DFT results

| Formula | Space group | experiment | Theory | Cell volume per atom [A^3/atom] |
|---|---|---|---|---|
| monoclinic As7 Ga8 P1 | No. 8 | - | MACE-MPA-0 (machine-learned potential) | 23.3 |
| tetragonal Hf1 O4 Ti1 | No. 113 | - | PET-OMat-S (machine-learned potential) | 11.7 |
| cubic K1 Na1 Nb1 O6 Sb1 | No. 216 | - | SevenNet-0 (machine-learned potential) | 13.0 |
| orthorhombic Ba1 S2 | No. 65 | Ba1 S2 (C2/c): volume = 29.04 Å³/atom (diffraction) | PET-MAD-S 1.6 (machine-learned potential) | 30.0 |
| orthorhombic N2 Ti1 Zr1 | No. 59 | - | PET-OMAD-S (machine-learned potential) | 10.6 |
| monoclinic N3 Nb4 Ta2 | No. 12 | - | DFT (PBE) | 13.5 |
| monoclinic Al8 Ga1 In1 P10 | No. 6 | - | DFT (r2SCAN) | 20.9 |
| tetragonal C2 Si1 Sn1 | No. 115 | - | DFT (PBEsol) | 12.9 |
| monoclinic O8 Ti3 V1 | No. 8 | - | DFT (PBE) | 12.1 |
| tetragonal Ga1 O4 P1 | No. 82 | Ga1 O4 P1 (P3121): volume = 12.74 Å³/atom (293 K, diffraction) | DFT (PBEsol) | 15.1 |
| Zn2SnSiO6 | R3 | - | DFT (PBEsol) | 10.2 |
| monoclinic C2 Li4 O5 S1 | No. 5 | - | MACE-MPA-0 (machine-learned potential) | 11.3 |